First-principles data

Compound	Space group	Case	Functional	Remark	Result	observed
Mg3TiAg4	P4/mmm	on the lattice of Mg3ScAg4	DFT (PBEsol)	-	intrinsic resistivity at 300 K 22.1 μΩ-cm	-
KMgAuSe2	P2/c, No. 13	-	r2SCAN+D3(BJ)	-	ε(0) 9.4	-
SbGaPAs	R3m, No. 160	-	hybrid DFT (HSE06)	doubtful	calculated direct band gap 0.500 eV	-
Ni2Ge	P6_3/mmc, No. 194	+1% biaxial strain in the (11-20) plane, other dimensions held	DFT (PBEsol)	-	minimum optical phonon frequency ω_min at the Γ point (imaginary modes negative) 91.22 1/cm	-
Mn3FeNi2	P4/mmm, No. 123	-	BLYP	doubtful: the cells may be in different spin or electronic states, so their differences needn't come from the stated change	near-Fermi-level density of states (DOS, window half-width ≈ 0.2 eV) 0.996 states/eV per atom; spin polarization near the Fermi level -18.64 %; largest atomic spin magnetic moment 3.488 μ_B	-
Ba2Ag3In	Cm, No. 8	-	BLYP	-	near-Fermi-level density of states (DOS, window half-width ≈ 0.2 eV) 0.632 states/eV per atom	-
marcasite-type OsSb2	-	-	revTPSS	-	cell volume per atom 21.2 Å³ per atom	volume 21.24 Å³/atom (298 K, diffraction)
BaSr2TiSn2O9	P3m1	-	DFT (r2SCAN)	-	cell volume per atom 13.1 Å³ per atom	-